| Compound | Space group | Case | lab value | Functional | Remark | Result |
|---|---|---|---|---|---|---|
| disilicon dinitride oxide (Si$_{2}$N$_{2}$O) | Cmc2$_{1}$, no. 36 | -1% uniaxial strain along [100] | - | LDA | - | lowest zone-center optical phonon frequency (negative if imaginary) 174.1 cm-1 |
| InPS$_{2}$Te$_{2}$ | C2, no. 5 | - | - | PET-OMAD-S+D3(BJ) (machine-learned potential) | doubtful: it relaxed to a cell whose proportions differ from the given one's by over 8%; without LO-TO splitting | highest Γ-point phonon frequency 489 cm-1 |
| HfNb$_{4}$N$_{5}$ | I4/mmm, no. 139 | +1.5% uniaxial strain along [001] | - | PBE | - | volume 11.1 A^3/atom |
| PbSc$_{2}$B$_{2}$Se$_{7}$ | R32, no. 155 | - | - | r²SCAN | - | volume 34.2 A^3/atom |
| SnCl4 | P2/c | - | - | PBEsol+D3(BJ) | - | volume 25.2 A^3/atom |
| Pb3Si4C5Ge2 | Cm | on the lattice of Sn3Si4C5Ge2 | - | r²SCAN | - | electronic DOS in a window of about ±0.4 eV centered on the Fermi energy 0.221 states/eV per atom |
| La$_{2}$ScAlO$_{6}$ | P4/mmm, no. 123 | - | - | PBE | - | harmonic average of the effective mass of holes over crystal directions 0.762 m₀ |
| paraelectric lithium niobate | - | - | - | PBEsol | - | lowest zone-center optical phonon frequency (negative if imaginary) -200.6 cm-1 |
| Ga$_{2}$AlAs$_{3}$ | P3m1, no. 156 | -1% uniaxial strain along [11-20] | - | HSE06 | - | computed band gap 1.61 eV |
| Cd4Te3Se | P-43m | - | - | Stillinger-Weber (force field) | without LO-TO splitting | highest Γ-point phonon frequency 228 cm-1 |
| LiBiMoO$_{6}$ | Imma, no. 74 | - | - | r²SCAN | - | volume 15.8 A^3/atom |
| HfZrCrN3 | I4mm | - | - | PBE | - | volume 11.2 A^3/atom |
| CoNiBr$_{4}$ | - | 2D slab, +0.75% biaxial strain in its plane | - | LDA | - | vacuum work function 5.76 eV |
| 6H-silicon carbide | - | - | SiC (cubic, F-43m): smallest direct gap = 6.0 eV (300 K) | HSE06@PBE | - | computed minimum direct band gap 4.189 eV |
| indium phosphide (InP) | - | - | shear modulus = 34 GPa, Young's modulus = 89 GPa, C11 = 101.1 GPa, C12 = 58 GPa (zincblende), C44 = 46 GPa (cubic ZnS structure) | PBE+D3(BJ) | - | G$_{VRH}$ 31.78 GPa; isotropic Young's modulus in the Voigt–Reuss–Hill (VRH) scheme 82.15 GPa; elastic constant C$_{11}$ 92.95 GPa; elastic constant C$_{12}$ 52.45 GPa; elastic constant C$_{44}$ 42.99 GPa |
| Rb$_{3}$Bi$_{2}$ | C2/c, no. 15 | - | - | PBE | - | volume 48.8 A^3/atom |